Formula & Space group & Method & Volume per atom [Å^3/atom] & lab value \\
\hline
LiSnBr3 & Cmc2_1, No. 36 & vdW-DF2 & 34 & - \\
Zr3Au2In & P4/mmm & DFT (r2SCAN) & 20 & - \\
HfCu4Zn4 & I4/mmm & DFT-PBEsol & 14 & - \\
Ca3Al2Si2 & Immm, No. 71 & DFT-PBEsol & 24 & volume = 23.85 Å³/atom (diffraction) \\
Si4C3Sn & Cm & DFT (r2SCAN) & 14 & - \\
LiGe2As3 & Imm2, No. 44 & HISS+SOC & 23 & - \\
AgHS & Ama2 & DFT (r2SCAN) & 18 & - \\
Mn2SeSO8 & Amm2, No. 38 & DFT-PBEsol & 13 & - \\
La3B4 & Immm & DFT (r2SCAN) & 20 & - \\
CeNiAl3Si & Cm & hybrid DFT (HSE06) & 17 & - \\
TaPO5 & P4/nmm & DFT-PBEsol & 12 & TaPO5 (P21/c): volume = 14.08 Å³/atom (diffraction) \\
La2Sc2N2O3 & Cm, No. 8 & DFT-PBEsol & 15 & - \\
HfTaNbWSi2 & Cm & hybrid DFT (HSE06) & 16 & - \\
KGeTe3 & P-1, No. 2 & PET-OMat-S (machine-learned potential) & 38 & - \\
Ta2Re2W3 & Cm, No. 8 & DFT (r2SCAN) & 16 & - \\
Co2PtPd & P4/nmm & DFT-PBEsol & 13 & - \\